Simulation summary

When unstrained PtSn2 (Fm-3m) is measured, the volume is 22.19 Å³/atom (diffraction). Calculations on fluorite-type PtSn$_{2}$ (+0.75% equibiaxial strain in (111)) with PET-OMat-S (machine-learned potential) yield a cell volume per atom of 23.4 Å³ per atom.

With GLLB-SC, we obtain for CaF2 [Fm-3m] (+3% biaxial strain in the (110) plane, other dimensions held) (remark: doubtful) a harmonic mean of the directional hole effective masses of 1.684 m_0.

With AM05, we obtain for zinc-blende Sn$_{0.5}$Ge$_{0.5}$ (remark: doubtful: it includes the strain energy of another functional's geometry) an energy per atom referenced to the Amm2 structure of -101.8 meV atom⁻¹.

With GGA-PBEsol, we obtain for pyrochlore Y$_{2}$Ru$_{2}$O$_{7}$ (under uniaxial strain of -1% in the [001] direction) (remark: doubtful) an E(ε) − E(0) of 0.886 meV atom⁻¹ and a uniaxial normal stress (compression negative) of -2.302 GPa.

With GGA-PBEsol, we obtain for ordered Ge$_{0.75}$Si$_{0.25}$ [C2/m] a cell volume per atom of 22.2 Å³ per atom.

With HSE06 hybrid DFT, we obtain for Fe$_{3}$Co$_{3}$Pt$_{2}$ [Fmmm] (-2.25% equibiaxial strain in (010)) (remark: doubtful: the cells may be in different spin or electronic states, so their differences needn't come from the stated change) a DOS within ~0.2 eV of E$_{F}$ of 0.321 states/eV per atom, a spin polarization P close to the Fermi level of -50.00 % and a largest atomic spin magnetic moment of 3.353 Bohr magnetons.

With r2SCAN meta-GGA, we obtain for RhAl$_{2}$ [Fm$\bar{3}$m] a cell volume per atom of 16.5 Å³ per atom.

With SCAN, we obtain for WNb [Cmmm] (remark: doubtful: it includes the strain energy of another functional's geometry) a formation energy per atom of -0.05 eV/atom.

Calculations on Eu$_{3}$Zn$_{6}$Al$_{3}$SiGe$_{2}$ [C2] with GGA-PBEsol yield an average Eu-site bond length (16 nearest neighbors) of 3.279 Å.

With r2SCAN+SOC, we obtain for Zr2CoNi3Ge3 [Amm2] (+2% biaxial strain in the (001) plane) a cell volume per atom of 14.5 Å³ per atom.

Calculations on HgI [I4/mmm] (-3% biaxial strain in the (001) plane) with r2SCAN+D3(BJ) yield a theoretical lowest direct bandgap of 2.051 eV.

With r2SCAN meta-GGA, we obtain for Hg$_{3}$Cu$_{7}$ [C2/m] (+3% uniaxial deformation along [001], cell otherwise fixed) (remark: doubtful) an E(ε) − E(0) of 5.522 meV atom⁻¹.